Computed values

We ran r²SCAN+D3(BJ) on trigonal HfPtSSe3 (P3m1) ((0001) biaxial strain, ε = +3%) (remark: without LO-TO splitting) and found that its highest optical phonon frequency at Γ is 288 cm⁻¹.
We ran HSE06 hybrid DFT on monoclinic K2Li2PtO4 (C2/m) (+1% strain along [001], no Poisson relaxation) (remark: without LO-TO splitting) and found that its highest optical phonon frequency at Γ is 709 cm⁻¹.
We ran r2SCAN meta-GGA on orthorhombic In2Al2NP3 (Pmm2) (uniaxial [010] strain of -1.5%) (remark: without LO-TO splitting) and found that its highest optical phonon frequency at Γ is 653 cm⁻¹.
We ran vdW-DF-cx on orthorhombic SiTe2 (Ibam) (+1.5% (001) biaxial strain, out-of-plane dimension fixed) (remark: without LO-TO splitting) and found that its highest optical phonon frequency at Γ is 395 cm⁻¹.
We ran DFT-LDA on zinc-blende BeS (remark: without LO-TO splitting) and found that its highest optical phonon frequency at Γ is 588 cm⁻¹.
When orthorhombic PdP2O6 (Pmna) is calculated with r2SCAN meta-GGA (remark: without LO-TO splitting), the highest optical phonon frequency at Γ is 1200 cm⁻¹.
We ran PET-OMat-S (machine-learned potential) on rhombohedral CoPt (R-3m) (in the RhPt lattice) (remark: without LO-TO splitting) and found that its highest optical phonon frequency at Γ is 207 cm⁻¹.
When hexagonal Co3Si (P6_3/mmc) is calculated with PET-MAD-S 1.6 (machine-learned potential) (remark: without LO-TO splitting), the highest optical phonon frequency at Γ is 386 cm⁻¹.
We ran BEEF-vdW on orthorhombic ZrRhPdPt (Pmmm) (remark: without LO-TO splitting) and found that its highest optical phonon frequency at Γ is 194 cm⁻¹.
We ran DFT (PBEsol) on tetragonal ZrCu2Si2 (I4/mmm) (remark: without LO-TO splitting) and found that its highest optical phonon frequency at Γ is 532 cm⁻¹.
We ran DFT (PBEsol) on orthorhombic Pb2SnS3 (Imm2) (remark: without LO-TO splitting) and found that its highest optical phonon frequency at Γ is 199 cm⁻¹.
We ran DFT (PBEsol) on tetragonal Mo2IrNi (P4/mmm) (remark: without LO-TO splitting) and found that its highest optical phonon frequency at Γ is 220 cm⁻¹.
We ran r²SCAN+D4 on cubic Rb2SCl6 (Fm-3m) (remark: without LO-TO splitting) and found that its highest optical phonon frequency at Γ is 344 cm⁻¹.
We ran r2SCAN meta-GGA on cubic TiRh4Pt (F-43m) (remark: without LO-TO splitting) and found that its highest optical phonon frequency at Γ is 364 cm⁻¹.
When rutile GeO2 (P42/mnm) (+4.5% shear strain between [001] and [110]) is calculated with DFT (PBEsol) (remark: without LO-TO splitting), the highest optical phonon frequency at Γ is 819 cm⁻¹. Experiment gives unstrained GeO2 (rutile-type, P42/mnm) a highest zone-centre phonon of 873 cm⁻¹ (300 K, micro-Raman spectroscopy).
When 3R-MoS2 (R3m) (+3.6% shear deformation between [1-100] and [0001]) is calculated with HSE06+D3 (remark: without LO-TO splitting), the highest optical phonon frequency at Γ is 495 cm⁻¹. In experiments on unstrained MoS2 (P63/mmc), the highest zone-centre phonon is 470 cm⁻¹ (300 K, infrared reflectivity).
When tetragonal NiGe (P4/nmm) is calculated with HISS (remark: without LO-TO splitting), the highest optical phonon frequency at Γ is 288 cm⁻¹.
When tetragonal Cd2GeTe4 (I-4) is calculated with HSE06 hybrid DFT (remark: without LO-TO splitting), the highest optical phonon frequency at Γ is 240 cm⁻¹.
We ran DFT-LDA on orthorhombic Si2Ge3C (Imm2) (remark: without LO-TO splitting) and found that its highest optical phonon frequency at Γ is 656 cm⁻¹.
When YNiGa (P-6m2) is calculated with MACE-MPA-0 (machine-learned potential) (remark: without LO-TO splitting), the highest optical phonon frequency at Γ is 194 cm⁻¹.
When hexagonal FeSi (P6/mmm) (in the FeGe lattice) is calculated with HISS (remark: doubtful; without LO-TO splitting), the highest optical phonon frequency at Γ is 349 cm⁻¹. Measurements on unstrained FeSi (cubic B20, P213) find a highest zone-centre phonon of 436 cm⁻¹ (Raman scattering).
We ran DFT (PBEsol) on tetragonal YNiSiN (P4/nmm) (remark: without LO-TO splitting) and found that its highest optical phonon frequency at Γ is 821 cm⁻¹.
When Hf4CuN2S (P-6m2) is calculated with PET-OMat-S (machine-learned potential) (remark: without LO-TO splitting), the highest optical phonon frequency at Γ is 514 cm⁻¹.
When cubic AlVO4 (F-43m) (+2% (001) biaxial strain, out-of-plane dimension fixed) is calculated with DFT-LDA (remark: without LO-TO splitting), the highest optical phonon frequency at Γ is 996 cm⁻¹.